Computed values

Task: estimate the r²SCAN result for rhombohedral perovskite KNbO<sub>3</sub> (-0.5% [11-20] uniaxial strain) (remark: doubtful).
Answer: hole eff. mass (directional harmonic avg.) 1.585 m0

Task: estimate the HSEsol result for Cd4 Hg2 S5 Se1 (P3m1, #156) (ε<sub>biax</sub> = +3% in the (11-20) plane).
Answer: theoretical E<sub>g</sub>^dir 0.787 eV

Q: What does PBE give for C1 Nb1 Si1 Sn1 (P3m1, #156)?
A: The D<sub>calc</sub> is 6.095 g/cm3, the average nearest-neighbor distance is 2.224 Å, the cell parameter a is 3.198 Å, the c-axis length is 15.49 Å and the average distance from the Nb site to its first coordination shell is 2.648 Å.

Q: What does PBEsol give for LaAl3O6 (R3)?
A: The theoretical electronic band gap is 4.50 eV.

Q: What does SevenNet-l3i5 (machine-learned potential) give for Al1 V2 Zn1 (P4/mmm, #123) (remark: without LO-TO splitting)?
A: The top zone-centre optical mode is 337 cm^-1.

Task: estimate the MS2 result for a sheet of SnGeS4 (+2% uniaxial strain in its plane, at right angles to a shortest lattice vector, other dimensions held).
Answer: electron affinity (EA) 5.62 eV

Q: What does PBE give for ordered Cs<sub>0.5</sub>Na<sub>0.5</sub>F (R-3m, #166) (ε<sub>biax</sub> = +0.5% in the (0001) plane)?
A: The cell parameter a is 3.825 Å, the c-axis length is 19.17 Å, the D<sub>calc</sub> is 3.977 g/cm3, the average nearest-neighbor distance is 2.637 Å, the shortest Cs–neighbor distance in the first coordination shell is 2.947 Å and the longest Cs bond length in the first coordination shell is 2.947 Å.

Q: What does PET-OMat-S (machine-learned potential) give for wurtzite ZnS (ε<sub>biax</sub> = -3.6% in the (11-20) plane)?
A: The energy relative to the unstrained structure is 21.26 meV atom⁻¹ and the half-trace of the in-plane stress tensor (compression negative) is -4.485 GPa.

Q: What does PBEsol give for AlGaPAs (Pmc21) (at 1 GPa)?
A: The cell parameter a is 3.906 Å, the lattice parameter b is 6.761 Å, the c-axis length is 6.433 Å, the D<sub>calc</sub> is 3.961 g/cm3, the average nearest-neighbor distance is 2.377 Å and the shortest As–neighbor distance in the first coordination shell is 2.429 Å.

Task: estimate the PBE result for CuAu-ordered InGaP2 (P-4m2) (on the lattice of InAlP2).
Answer: hole eff. mass (directional harmonic avg.) 0.150 m0

Task: estimate the PBEsol result for C1 N1 Ta1 W1 (P3m1, #156).
Answer: c<sub>33</sub> 895.4 GPa and c<sub>44</sub> 271.6 GPa

Q: What does PBE give for Ag1 Cu2 In1 (F-43m, #216) (under 4 GPa pressure)?
A: The density of states within about 0.2 eV of the Fermi energy is 0.270 states/eV per atom and the Fermi-surface average of v<sub>F</sub> is 12.81 10⁵ m/s.

Task: estimate the PBE result for BaNbAsO6 (P312) (remark: without LO-TO splitting).
Answer: top zone-centre optical mode 708 cm^-1

Q: What does PBEsol give for ordered Sn<sub>0.125</sub>Ge<sub>0.625</sub>Si<sub>0.25</sub> (P3m1, #156) (-1.5% [0001] uniaxial strain)?
A: The average volume per atom is 23.1 Å³ per atom.

Task: estimate the GW (G₀W₀@PBE) result for O4 Ta1 Y1 (P-4m2, #115) (under 12 GPa pressure).
Answer: theoretical E<sub>g</sub>^dir 4.044 eV
Experiment gives O4 Ta1 Y1 (C2/c) at ambient pressure an optical gap of 5.0 eV (single crystal, absorption edge from Tauc plots of polarized transmittance).

Q: What does PBE give for paraelectric LiNbO3 (R-3c)?
A: The theoretical E<sub>g</sub>^dir is 2.671 eV.
In the lab, LiNbO3 (R3c) shows a smallest direct gap of 3.8 eV (single crystal, optical absorption).

Q: What does PBE give for ordered Zr<sub>0.5</sub>Ti<sub>0.5</sub>O<sub>2</sub> (Cmmm, #65) (-0.75% [001] uniaxial strain)?
A: The cell parameter a is 6.729 Å, the lattice parameter b is 6.792 Å, the c-axis length is 3.109 Å, the D<sub>calc</sub> is 4.746 g/cm3, the average nearest-neighbor distance is 2.005 Å and the shortest Ti–neighbor distance in the first coordination shell is 1.981 Å.
In experiments on unstrained Zr0.5Ti0.5O2 (orthorhombic, Pbcn), the density is 5.15 g/cm³ (theoretical density from unit cell).

Task: estimate the r2SCAN+rVV10 result for orthorhombic PdGe (-2.25% [001] uniaxial strain).
Answer: theoretical electronic band gap 0.00 eV

Task: estimate the PBE result for Mn1 O3 V1 (R-3, #148) (cell parameters taken from MnNiO<sub>3</sub>).
Answer: average nearest-neighbor distance 1.899 Å and average nearest-neighbor distance at the 6-coordinate V site 1.946 Å

Task: estimate the MS2 result for Al2 As1 In1 Sb2 (P3m1, #156) (remark: doubtful: the gap is so narrow that the bands may be inverted).
Answer: electron effective mass m* 0.10 m0

Task: estimate the r2SCAN+rVV10 result for RuNiSi2 (Pmn21) (remark: doubtful: it includes the strain energy of another functional's geometry).
Answer: enthalpy of formation -0.59 eV atom⁻¹

Task: estimate the SevenNet-0 (machine-learned potential) result for MgMnSe2 (I41/amd).
Answer: incompressibility 63 GPa

Q: What does r²SCAN give for Cr6 P1 Sb5 (R32, #155)?
A: The magnetic moment per atom is 1.44 μB per atom.

Q: What does PBEsol give for Fe4SbAs (P4mm) (-3.6% biaxial strain in the (110) plane, other dimensions held)?
A: The magnetic moment per atom is 1.07 μB per atom.

Q: What does HSE06@PBE give for ordered Mg<sub>0.5</sub>Cd<sub>0.5</sub>S (R-3m, #166) (under 8 GPa pressure)?
A: The theoretical electronic band gap is 2.48 eV.

Q: What does LDA give for an isolated sheet of Al1 N1?
A: The E<sub>vac</sub> − E<sub>VBM</sub> is 5.63 eV.

Task: estimate the r²SCAN result for Cu1 Sn4 (Ccce, #68) (ε<sub>biax</sub> = +1.5% in the (010) plane).
Answer: theoretical electronic band gap 0.00 eV

Task: estimate the MACE-MPA-0 (machine-learned potential) result for Hg2 S3 Zn1 (P3m1, #156).
Answer: G<sub>VRH</sub> 17.65 GPa, Hill-averaged Young's modulus 47.61 GPa, c<sub>11</sub> 78.09 GPa, c<sub>12</sub> 37.66 GPa, c<sub>13</sub> 35.82 GPa and c<sub>33</sub> 98.85 GPa

Task: estimate the PBE+U result for Gd2Pd7P4 (Pmn21).
Answer: enthalpy of formation -0.85 eV atom⁻¹

Q: What does revPBE give for Al2 Ga1 N4 Sc1 (Pm, #6) (+4.5% biaxial strain in (010), no Poisson relaxation)?
A: The electron effective mass m* is 0.29 m0.

Q: What does r²SCAN give for B4 MgO?
A: The theoretical electronic band gap is 4.09 eV.
In the lab, MgO (Fm-3m) shows a band gap of 7.7 eV (direct, optical).

Task: estimate the PBE0@PBE result for Mo1 S4 Se4 W3 (Cm, #8) (ε<sub>biax</sub> = -0.8% in the (100) plane).
Answer: theoretical electronic band gap 1.96 eV